With HSE06 hybrid DFT, we obtain for a (100)-oriented MnFe3Co surface (space group Imm2, orthorhombic) (4.8 Å slab) a computed bandgap of 0.0 eV.
With HSE06 hybrid DFT, we obtain for Ni2ZnPb4 (space group C2/m, monoclinic) a computed bandgap of 0.0 eV.
Calculations on a (100)-oriented Cs2TeCl4Br2 surface (space group I4/mmm, tetragonal) (15.1 Å slab) with PBEsol+D3(BJ) yield a computed bandgap of 2.5 eV.
With N12-SX, we obtain for a (001)-oriented alpha-cristobalite SiO2 surface (space group P41212, tetragonal) (12.3 Å slab) a computed bandgap of 5.7 eV. Measurements on bulk SiO2 (amorphous) find a band gap of 9.3 eV (photoconductivity).
With HISS, we obtain for the (10-10) surface of FeCoNi2 (space group P-3m1) (6.4 Å film) a computed bandgap of 0.0 eV.
Calculations on a (110)-oriented Cd2SeTe surface (space group I-42d, tetragonal) (6.7 Å slab) with HSE06 hybrid DFT yield a computed bandgap of 2.2 eV.
Calculations on a (100) film of WMo (about 8 Å thick, with Ta for the outermost Mo) with HSE06 hybrid DFT yield a computed bandgap of 0.0 eV.
Calculations on ErSF (space group P4/nmm, tetragonal) with r2SCAN meta-GGA (remark: not the ground state) yield a computed bandgap of 0.0 eV.
With HISS, we obtain for a (100)-oriented FrLiMgTe2 surface (space group I-4m2, tetragonal) (6.9 Å slab) (remark: doubtful: the cells may differ in a second way, such as a distortion that only some of them made, so their differences needn't come from the stated change) a computed bandgap of 2.1 eV.
With r2SCAN meta-GGA, we obtain for Cd4O2TeSe (space group I-4) a computed bandgap of 0.2 eV.
Calculations on Cs2RbMg12As9 (space group Cmmm, orthorhombic) with DFT (PBEsol) yield a computed bandgap of 1.1 eV.
With HSE06 hybrid DFT, we obtain for GaAl2BP4 (space group P3m1, trigonal) a computed bandgap of 1.7 eV.
With HSE06 hybrid DFT, we obtain for a (110)-oriented RhAl8 surface (space group I4/mmm, tetragonal) (11.9 Å slab) a computed bandgap of 0.0 eV.
Calculations on PdFeCu3Ni2 (space group P1) with HSE06 hybrid DFT yield a computed bandgap of 0.0 eV.
Calculations on TeBiCl (space group Cmc21, orthorhombic) with HSE06+D3 yield a computed bandgap of 1.9 eV. As measured, TeBiCl (polar hexagonal layered, P63mc) has a band gap of 0.7 eV (optical spectroscopy).
With HSE06 hybrid DFT, we obtain for the (100) surface of Na3BrI2 (space group Immm) (11.0 Å film) a computed bandgap of 4.2 eV.
With HSE06 hybrid DFT, we obtain for a (100)-oriented film of PdAu2Sn6 (around 10 Å in thickness, indices relative to the ordered structure's axes) a computed bandgap of 0.0 eV.
Calculations on the (010) surface of CsRb2LaF6 (space group C2/m) (14.0 Å film) with HSE06 hybrid DFT yield a computed bandgap of 6.9 eV.
Calculations on a (11-20)-oriented film of Sr2BiI (slab thickness of about 10 Å, indexed in the ordered cell, Bi atoms nearest the surface replaced with As) with HSE06 hybrid DFT yield a computed bandgap of 1.6 eV.
With HSE06 hybrid DFT, we obtain for Au6In2BiSb3 (space group Pm, monoclinic) a computed bandgap of 0.0 eV.
With r2SCAN meta-GGA, we obtain for Sc4GeS3 (space group I4/mmm, tetragonal) a computed bandgap of 0.0 eV.
Calculations on a (11-20)-oriented CoCu2 surface (space group P-6m2, hexagonal) (3.7 Å slab) with HSE06 hybrid DFT yield a computed bandgap of 0.0 eV.
Calculations on a (110)-oriented MgIr4 surface (space group I4/m, tetragonal) (17.2 Å slab) with HSE06 hybrid DFT yield a computed bandgap of 0.0 eV.
With HSE06 hybrid DFT, we obtain for a (010)-oriented YHOSe surface (space group P21/m, monoclinic) (9.9 Å slab) a computed bandgap of 3.5 eV.
Calculations on Sn4Se4S (space group Cm, monoclinic) with HSE06 hybrid DFT yield a computed bandgap of 0.0 eV.
With HSE06 hybrid DFT, we obtain for the (100) surface of Fe8Al2Si (space group C2/m) (5.0 Å film) a computed bandgap of 0.0 eV.
Calculations on WPt (space group Pmma) with TPSS yield a computed bandgap of 0.0 eV.
Calculations on a (110)-oriented LiGaO2 surface (space group I-42d, tetragonal) (9.5 Å slab) with DFT (PBEsol) yield a computed bandgap of 2.7 eV. In experiments on bulk LiGaO2 (Pna21), the band gap is 5.6 eV (powder, optical band gap).
With PBEsol+DMFT, we obtain for TiFeAl2 (space group F-43m, cubic) a computed bandgap of 0.4 eV.
With HSE06 hybrid DFT, we obtain for ScAl2 (space group P63/mmc, hexagonal) a computed bandgap of 0.0 eV. When ScAl2 (C15 (Cu2Mg type), Fd-3m) is measured, the band gap is 0 eV (a metal, no gap).
With HSE06 hybrid DFT, we obtain for a (001)-oriented Cu7GaAl4 surface (space group P-1, triclinic) (12.6 Å slab) a computed bandgap of 0.0 eV.
Calculations on a (100)-oriented Y2GaSi2 surface (space group Immm, orthorhombic) (8.0 Å slab) with HISS yield a computed bandgap of 0.0 eV.